Computed values

PBEsol+U gives LaFeO3 [P4/mbm] a largest spin moment on one atom of 4.086 μB. In the lab, LaFeO3 (Pnma) shows an ordered moment of 4.65 μB (for Fe, 43 K, neutron powder diffraction).

HSE06 predicts that Ba3MnSb2O6 [P-3m1] has a largest spin moment on one atom of 4.496 μB.

HSEsol predicts that Fe2TeSe6 [P42/mnm] has a largest spin moment on one atom of 3.157 μB.

r2SCAN predicts that Cd2FeHgTe4 [Pmm2] (+0.75% uniaxial strain parallel to [010]) has a largest spin moment on one atom of 3.429 μB, an energy relative to the unstrained cell of 0.251 meV/atom and a uniaxial stress, positive in tension of 0.321 GPa.

r2SCAN gives Mg2FeO4 [Cmmm] (up-up-down spin configuration) a largest spin moment on one atom of 1.915 μB and an energy relative to the parallel start of -87.51 meV per Fe atom.

LDA predicts that CsRb2MnO4 [I-42m] has a largest spin moment on one atom of 1.530 μB.

HSE06+D3(BJ) predicts that Sn2VSe5S [Cm] has a largest spin moment on one atom of 1.446 μB.

HSEsol gives Fe6GeO8 [Fm-3m] (6 GPa) a largest spin moment on one atom of 2.017 μB.

r2SCAN gives Cr2Ga2SeS5 [Cm] (spins alternating (001) planes) a largest spin moment on one atom of 2.816 μB.

LDA (VWN) predicts that NdSF [P4/nmm] has a largest spin moment on one atom of 3.055 μB.

r2SCAN predicts that PuOF [P4/nmm] has a largest spin moment on one atom of 4.404 μB.

r2SCAN predicts that La2Mn2O5 [Pbam] (+3% shear, axes [001] and [010]) has a largest spin moment on one atom of 3.858 μB, an energy relative to the unstrained cell of 2.446 meV/atom and a shear stress of 2.019 GPa.

MS-B86bl gives ErHf2Ga4 [I4/mmm] a largest spin moment on one atom of 2.740 μB.

HSE06 predicts that KV2Br6 [P-31m] (spins ferromagnetic) has a largest spin moment on one atom of 2.379 μB.

AM05+U predicts that FrCrTe2 [R-3m] has a largest spin moment on one atom of 3.506 μB.

HISS predicts that Ba2MnP2O8 [C2/m] ((001)-plane biaxial strain: +1.6%, cell clamped out of plane) has a largest spin moment on one atom of 4.399 μB, an energy relative to the unstrained cell of 4.459 meV/atom and a mean in-plane stress, positive in tension of 2.612 GPa.

r2SCAN predicts that Cu2GaFeO4 [P-6m2] (+1.5% shear, axes [1-100] and [0001]) has a largest spin moment on one atom of 4.030 μB, an energy relative to the unstrained cell of 0.223 meV/atom and a shear stress of 0.395 GPa.

PBEsol+SOC gives VPt2S6 [R-3] (↑↓↑↓ spin stacking of (10-11) planes) a largest spin moment on one atom of 1.167 μB and a largest orbital moment on one atom, in size of 0.066 μB.

HSE06 predicts that AgMnS2 [P63/mmc] has a largest spin moment on one atom of 2.116 μB.

B3PW91 gives kaliochalcite (KH3Cu2S2O10) a largest spin moment on one atom of 0.753 μB.

PBEsol gives BaMn2PSb [I4mm] (↑↓↑↓ spin stacking of (100) planes) a largest spin moment on one atom of 3.031 μB and an energy relative to the ferromagnetic start of -35.39 meV per Mn atom.

HSE06 predicts that Ba3SrFe2O6 [C2] has a largest spin moment on one atom of 3.589 μB.

SCAN0 gives chromium(II) oxide [P42/mmc] (-2.4% isotropic strain within the (001) plane) a largest spin moment on one atom of 3.481 μB.

HSE06 predicts that Sr2CuCrO3S [Pmmn] (↑↑↓↓ spin order) has a largest spin moment on one atom of 2.767 μB.

PBEsol+U gives plutonium sesquioxide [P-3m1] a largest spin moment on one atom of 5.088 μB. In experiments on it, the ordered moment is 0.6 μB (for Pu, below 19 K, by neutron diffraction, on a polycrystal).

HSE06 gives InGaCrAlO6 [R3] (spiral order, spins rotating in 120° steps) a largest spin moment on one atom of 2.425 μB and an energy relative to the parallel start of 0.333 meV per Cr atom.

TPSSh gives β-O [R-3m] (at 1.5 GPa) a largest spin moment on one atom of 0.812 μB.

r2SCAN+SOC predicts that Ba2UMnS6 [Fm-3m] (+1.5% strain along [110], no Poisson relaxation) has a largest spin moment on one atom of 4.031 μB and a largest orbital moment on one atom, in size of 0.417 μB.

PBEsol gives Mn3Si4 [I4/mmm] (↑↓↑↓ spin stacking of (110) planes) (remark: doubtful) a largest spin moment on one atom of 0.000 μB.

HSE06 predicts that MoAsO5 [C2/c] (4 GPa) has a largest spin moment on one atom of 0.863 μB.

MS2 predicts that SrBiFeNbO6 [R3] has a largest spin moment on one atom of 3.632 μB.

HSE06 gives nickel metavanadate [Cmmm] a largest spin moment on one atom of 1.646 μB.